First-principles data

Crystal	Space group	System	Theory	Remark	Result	measured
Ca1 Mg2 S3(010) slab	No. 71	5.4 Å film	HISS	-	EA 1.64 eV	-
Ca2 Cl2 S1	No. 166	-	PBEsol+D3(BJ)	-	direction-averaged hole mass mh (harmonic mean) 0.979 m0	-
CaAl2Se4	-	(100) film, about 7 Å thick (on the ordered crystal's own axes), with Te for the outermost Se	PBEsol+D3(BJ)	-	EA 3.42 eV	-
Mo1 O2(111) slab	No. 225	8.5 Å film	HISS	-	largest single-site spin moment (m_max) 1.442 Bohr magnetons	-
ordered Zr₀.₅Ti₀.₅TaSi₄	No. 5	vanadium-on-Ta substitution, 1 in 6	SG4	doubtful: it includes the strain energy of another functional's geometry	substitution energy E_sub 0.08 eV	-
Fe1 Pt5 Zn4	No. 123	-	r²SCAN+rVV10	-	mean atomic volume 13.9 Å³/atom	-
14H-PbI2	P3m1	sheet, 3 layers	HSE06	-	computed energy band gap 3.10 eV	PbI2 (R-3m): band gap 2.98 eV (film, 1 layer, scanning tunnelling spectroscopy)
Br1 C2 Cs1 N2 Ni1	No. 139	-	SevenNet-0 (machine-learned potential)	-	formation energy -0.36 eV/atom	-